monoclinic Bi2Sb2Se3Te3 [Cm]; PET-OMat-S+D3(BJ) (machine-learned potential); lowest Γ-point phonon frequency excluding acoustic modes (imaginary reported as negative): 33.87 cm-1
hexagonal Pd6Si2Ge [P-62m]; revTPSS (remark: doubtful: it includes the strain energy of another functional's geometry); energy difference ΔE with respect to the P-6 ordered configuration: 35.80 meV per atom
monoclinic BaCaSb4 [Pm], (001) in-plane biaxial strain of +1.6%; DFT-PBEsol; total energy per atom referenced to zero strain: 2.825 meV per atom; ⟨σ_∥⟩ (tension positive): 0.907 GPa
monoclinic Ir2Pt2GeSi3 [Pm]; DFT (r2SCAN); electronic DOS in a window of about ±0.2 eV centered on the Fermi energy: 0.136 states/eV per atom
tetragonal SrSnZr2O6 [P4/mmm]; LAK; computed E_gap: 3.5 eV
rhombohedral InScO3 [R32]; MACE-MPA-0 (machine-learned potential) (remark: without LO-TO splitting); highest Γ-point phonon frequency: 590 cm-1
W3Ag [P2/m], -1% uniaxial strain along [010]; DFT-PBE; electronic DOS in a window of about ±0.2 eV centered on the Fermi energy: 0.645 states/eV per atom; total energy per atom referenced to zero strain: 0.587 meV per atom; tension-positive uniaxial stress: -1.182 GPa
trigonal CaMg2Bi2 [P-3m1], under uniaxial strain of -4.5% in the [11-20] direction; DFT-PBEsol; average volume per atom: 29 Å^3/atom [observed: unstrained CaMg2Bi2 (P-3m1): volume = 29.57 Å³/atom (173 K, diffraction)]
hexagonal LuH3O3 [P63], (11-20) in-plane biaxial strain of +1.5%; PET-MAD-S 1.6 (machine-learned potential); average volume per atom: 8 Å^3/atom
TiMo7 [Im-3m]; DFT-PBE; electronic DOS in a window of about ±0.2 eV centered on the Fermi energy: 0.551 states/eV per atom
rhombohedral In2SeS [R3m]; SevenNet-l3i5+D3(BJ) (machine-learned potential); formation energy from the elements: -0.5 eV per atom
tetragonal Ti2Pt2SiGe [P-4m2], under uniaxial strain of -3.6% in the [100] direction; hybrid DFT (HSE06); computed E_gap: 1.4 eV
monoclinic MgCd2Zn3O6 [Cm], pressurized to 5 GPa; PET-OMat-S+D3(BJ) (machine-learned potential); average volume per atom: 13 Å^3/atom
trigonal NbSi2C3 [P3m1], ε_biax = -3.6% in the (11-20) plane, all other strains zero; PET-OMat-S (machine-learned potential); total energy per atom referenced to zero strain: 49.23 meV per atom; ⟨σ_∥⟩ (tension positive): -20.03 GPa
tetragonal Cd2HgTe3 [I-4m2]; DFT-PBE; average volume per atom: 36 Å^3/atom
RuAl5 [R-3c]; DFT (r2SCAN); electronic DOS in a window of about ±0.4 eV centered on the Fermi energy: 0.420 states/eV per atom
β-tridymite silicon(IV) oxide, (11-20) in-plane biaxial strain of -3%; PET-OMAD-S (machine-learned potential); total energy per atom referenced to zero strain: 20.75 meV per atom; ⟨σ_∥⟩ (tension positive): -6.339 GPa
trigonal ZrMoN2 [P3m1]; DFT (LDA) (remark: doubtful: it includes the strain energy of another functional's geometry); formation energy from the elements: -1.2 eV per atom
trigonal InGaAlSb3 [P3m1]; MACE-MPA-0 (machine-learned potential) (remark: without LO-TO splitting); highest Γ-point phonon frequency: 287 cm-1
trigonal ZrSe2 (zirconium(IV) selenide) [P-3m1]; optB88-vdW; G_VRH: 21.87 GPa; Young's modulus E in the Hill approximation: 53.69 GPa; single-crystal elastic constant C11: 108.9 GPa; single-crystal elastic constant C12: 23.37 GPa; single-crystal elastic constant C13: 9.27 GPa
SiGe3 [P-4m2], -3% biaxial strain in the (001) plane; DFT-PBEsol; ε_⊥ (normal to the (001) plane): 2.276 %
monoclinic Y4AsO4Cl [C2/m]; DFT-PBE (remark: doubtful); hole eff. mass (directional harmonic avg.): 0.301 m_0
Ti4CrN3 [P63/mmc]; DFT-PBEsol; electronic DOS in a window of about ±0.4 eV centered on the Fermi energy: 0.592 states/eV per atom; spin polarization near the Fermi level: -2.58 %; highest spin moment of any atom: 2.081 μ_B
orthorhombic MoAg [Cmmm], (010) in-plane biaxial strain of +2.4%; PW91 (remark: doubtful: it relaxed to a cell whose proportions differ from the given one's by over 8%); electronic DOS in a window of about ±0.2 eV centered on the Fermi energy: 0.696 states/eV per atom; mean magnitude of the group velocity on the Fermi surface: 5.242 10⁵ m/s; total energy per atom referenced to zero strain: 8.561 meV per atom; ⟨σ_∥⟩ (tension positive): 3.252 GPa
monoclinic SnGeSiN4 [Pm], (100) in-plane biaxial strain of -1.2%; HSE06@PBE; computed E_gap: 3.1 eV
HgZnSTe [P-4m2]; DFT-PBE; cell length a: 4.272 Å; unit-cell parameter c: 12.25 Å; mass density: 6.324 g/cm3; mean nearest-neighbor separation: 2.562 Å
orthorhombic Sr2ZrTiO6 [Pmna]; vdW-DF2; average volume per atom: 14 Å^3/atom
Ta2VMoS8 [Pmm2]; PBE+D3(BJ); electronic DOS in a window of about ±0.4 eV centered on the Fermi energy: 0.540 states/eV per atom
SnSe2 (stannic selenide), freestanding sheet; hybrid DFT (HSE06); computed minimum direct band gap: 1.765 eV
fluorite-type nickel disilicide, under uniaxial strain of -1.2% in the [001] direction; DFT-PBE; lowest Γ-point phonon frequency excluding acoustic modes (imaginary reported as negative): 297.0 cm-1
tetragonal LaBiAl2O6 [P42/mcm], pressurized to 12 GPa; DFT-PBEsol; computed E_gap: 3.0 eV
trigonal NbWC [P3m1], under uniaxial strain of +0.5% in the [11-20] direction; DFT-PBEsol; cell length a: 3.080 Å; unit-cell parameter c: 4.748 Å; mass density: 12.26 g/cm3; mean nearest-neighbor separation: 2.131 Å; min. Nb–1NN distance: 2.166 Å; d_max from Nb to its first coordination shell: 2.170 Å